Simulation summary

ordered Ge$_{0.5}$Si$_{0.5}$O$_2$ (P2$_1$); DFT-PBEsol (remark: doubtful: it includes the strain energy of another functional's geometry); formation energy per atom -2.19 eV atom⁻¹
AgTlGe$_2$O$_6$ (R$\bar{3}$); DFT-HSE06; theoretical band gap E$_g$ 2.03 eV
Rh$_5$B$_4$ (P6$_3$/mmc), +1% uniaxial strain along [11-20]; DFT-PBEsol; density of states N(E) averaged over approximately E$_F$ ± 0.4 eV 0.328 states/eV per atom; strain energy 0.611 meV atom⁻¹; axial stress under uniaxial loading (tensile positive) 1.982 GPa
TaTi$_3$Si$_2$Ge$_2$ (Pmmm); BLYP; formation energy per atom -0.21 eV atom⁻¹
PdPtGeSi (Pm), at 10 GPa; DFT-PBEsol; mean atomic volume 14.6 A^3/atom
Ag3Cu3Sn2 (Pmm2), -3% biaxial strain in the (001) plane; DFT (LDA) (remark: doubtful: the k-mesh, or the interpolation on it, may be too coarse); density of states N(E) averaged over approximately E$_F$ ± 0.2 eV 0.264 states/eV per atom
NaBiO$_2$ (R$\bar{3}$m); DFT-r2SCAN (remark: doubtful: it includes the strain energy of another functional's geometry); formation energy per atom -1.19 eV atom⁻¹
OsIrTe$_4$ (P2/m); PET-OMat-S (machine-learned potential) (remark: doubtful: it includes the strain energy of another functional's geometry); formation energy per atom -0.05 eV atom⁻¹
bismuth manganite (R3m), -2% biaxial strain in the (11-20) plane; DFT-PBE; magnetic moment per atom 0.80 Bohr magnetons per atom; vs measured: unstrained BiMnO3 (monoclinic perovskite, C2/c): saturation moment per atom = 0.72 μB
Zr$_2$GeO$_6$ (P$\bar{3}$m1); rigid-ion Morse (force field); bulk modulus 290 GPa
SnPbSeTe (P4/mmm); DFT-PBEsol; mean atomic volume 29.9 A^3/atom
orthorhombic Ni$_3$Sb; DFT-PBE; formation energy per atom -0.15 eV atom⁻¹; vs measured: formation enthalpy = -75.3 kJ/mol (δ)
ZrPtS$_4$ (P2/m), +0.8% biaxial strain in the (100) plane; PBE+D3(BJ)-ATM; strain energy 1.100 meV atom⁻¹; mean in-plane normal stress in the tension-positive convention 1.089 GPa
B20 NiSi (P213); DFT-PBE; density of states N(E) averaged over approximately E$_F$ ± 0.2 eV 0.330 states/eV per atom
matlockite-type SrFCl; DFT-PBEsol (remark: without LO-TO splitting); highest optical phonon frequency at Γ 309 cm⁻¹
TiNbRu$_2$ (P4/mmm); PET-OMat-S (machine-learned potential); frequency of the lowest Γ-point optical mode (negative values denote imaginary frequencies) 136.2 cm⁻¹
LaSc$_2$N$_3$ (P$\bar{3}$m1); DFT-PBEsol; mean atomic volume 13.2 A^3/atom
gold(I) bromide (I4$_1$/amd), at 6 GPa; DFT-HSE06; theoretical lowest direct bandgap 1.231 eV
LaSbFe$_2$O$_6$ (R32); DFT-PBEsol; magnetic moment per atom 0.60 Bohr magnetons per atom
ordered Ge$_{0.25}$Si$_{0.75}$ (Imm2); GFN1-xTB (tight binding) (remark: without LO-TO splitting); highest optical phonon frequency at Γ 437 cm⁻¹; vs measured: Ge0.25Si0.75 (diamond-type random alloy, Fd-3m): highest zone-centre phonon = 502 cm⁻¹ (film, 300 K, Raman scattering)
cubic aluminum antimonide, -1.6% uniaxial strain along [110]; DFT-PBEsol; frequency of the lowest Γ-point optical mode (negative values denote imaginary frequencies) 311.7 cm⁻¹; average electronic part of the relative permittivity 11.80; vs measured: unstrained AlSb (zincblende, F-43m): electronic permittivity = 10.24 (from refractive index)
chalcopyrite BeSnAs2 (I-42d), +1% uniaxial strain along [110]; DFT (LDA); mean atomic volume 21.6 A^3/atom
cadmium thiogallate (Fd$\bar{3}$m), +2.4% uniaxial strain along [001]; AM05; theoretical lowest direct bandgap 1.509 eV; vs measured: unstrained CdGa2S4 (thiogallate, I-4): smallest direct gap = 3.25 eV (300 K, forbidden transition, optical)
rhenium ditelluride (P6$_3$/mmc); rev-vdW-DF2; mean atomic volume 26.1 A^3/atom
TaNb$_3$Ni$_2$C (Fd$\bar{3}$m); DFT-PBE; lattice constant a 11.72 Å
MoPO5 (P4/n); DFT-PBEsol; formation energy per atom -2.12 eV atom⁻¹
AuIn (P4/mmm), started as P4/mmm; DFT-PBEsol; density of states N(E) averaged over approximately E$_F$ ± 0.2 eV 0.282 states/eV per atom; mean carrier speed at the Fermi energy 12.38 10⁵ m/s; shear modulus (VRH average) 18.40 GPa; modulus of elasticity (Hill average) 52.14 GPa; elastic constant C$_{11}$ 116.8 GPa; elastic constant C$_{12}$ 97.22 GPa
ordered Hf$_{0.625}$Zr$_{0.375}$N (Cm), -3% uniaxial strain along [010]; PET-OMAD-S (machine-learned potential); strain energy 10.66 meV atom⁻¹; axial stress under uniaxial loading (tensile positive) -10.01 GPa
rutile germanium dioxide (P4$_2$/mnm), -3% biaxial strain in the (001) plane, other dimensions held; DFT-PBE; harmonic mean of the directional hole effective masses 1.271 mₑ; strain energy 26.10 meV atom⁻¹; mean in-plane normal stress in the tension-positive convention -15.11 GPa
MnFe5Sn2Ge2 (Cm); DFT-PBE; mean atomic volume 14.9 A^3/atom
ScYAl$_2$O$_6$ (P$\bar{3}$m1); optB88-vdW; effective mass of electrons 0.43 mₑ
Sr3NbTi2O9 (P4/mmm), -4.5% biaxial strain in the (001) plane; DFT-r2SCAN (remark: doubtful); density of states N(E) averaged over approximately E$_F$ ± 0.4 eV 0.172 states/eV per atom